With r²SCAN+rVV10, we obtain for rhombohedral BaCs4Cl6 (space group R-3c) a calculated band gap E_g of 5.58 eV.
With DFT (r2SCAN), we obtain for tetragonal Sn4Ir3Ba (space group P4/mmm) a total magnetic moment per atom of 0.00 Bohr magnetons per atom.
With DFT-PBE, we obtain for tetragonal UBeN2 (space group I-42d) an E_form of -0.80 eV per atom.
With DFT (r2SCAN), we obtain for orthorhombic K3VO4 (tripotassium vanadate) (space group Cmc21) a volume of 18.2 A^3/atom. As measured, K3VO4 (I-42m) has a volume of 17.82 Å³/atom (diffraction).